Calculated properties

Within PET-OMAD-S (machine-learned potential), hcp Ca (remark: without LO-TO splitting) is found to have a highest-frequency Γ mode without LO–TO splitting of 155 cm⁻¹. Within GLLB-SC, Cd6S5Te (Cm) is found to have a computed E_gap of 1.0 eV. Within AFQMC, AlB2N3 (P3m1) is found to have a cohesive energy per atom of 6.098 eV per atom. Within HSE06, MnCo2Ge (Fm-3m) (+1.6% uniaxial strain along [111], other dimensions held) is found to have a net magnetic moment μ of 1.4 μB/atom. When unstrained MnCo2Ge (Fm-3m) is measured, the saturation moment per atom is 1.267 μB (5 K, SQUID magnetometry). Within PET-OMat-S (machine-learned potential), Ni2Rh2AsP (P4mm) is found to have an arithmetic mean of the Voigt and Reuss shear moduli of 73.91 GPa, a VRH Young's modulus of 198.2 GPa, an elastic stiffness coefficient c11 of 270.6 GPa, an elastic stiffness coefficient c12 of 165.2 GPa, an elastic stiffness coefficient c13 of 157.8 GPa and an elastic stiffness coefficient c33 of 383.6 GPa. AlBN2 (R3m) (uniaxial [0001] strain of -1.5%) was studied in r2SCAN, where its wavenumber of the lowest-lying optical phonon at the Brillouin zone centre (negative if imaginary) equals 167.2 cm⁻¹, its average lattice thermal conductivity at 300 K equals 32.44 W/(m K), its κL (⊥ c, 300 K) equals 32.41 W/(m K) and its directionally averaged lattice thermal conductivity at 300 K without isotope scattering equals 32.96 W/(m K). Sn3Si6C (Imm2) ((001) biaxial strain, ε = +2%) was studied in PBEsol, where its mean atomic volume equals 22 Å³ per atom. Ga2ZnSiAs4 (I-42m) ((100) biaxial strain, ε = +1%) was studied in PBEsol, where its wavenumber of the lowest-lying optical phonon at the Brillouin zone centre (negative if imaginary) equals 73.85 cm⁻¹. Within DD-RSH-CAM+SOC, OsC4O4 (Ibam) is found to have a computed E_gap of 4.5 eV. Within optB88-vdW, In2CdSiAs3P (Cm) (remark: doubtful: it includes the strain energy of another functional's geometry) is found to have an alloy formation enthalpy from the I-42m parent compounds CdIn2SiAs4 and CdIn2SiP4 of 3.334 meV atom⁻¹. In6Ir (P4/mmm) was studied in r2SCAN, where its mean atomic volume equals 24 Å³ per atom. HgKF (P4/nmm) was studied in PBEsol (remark: without LO-TO splitting), where its highest-frequency Γ mode without LO–TO splitting equals 217 cm⁻¹.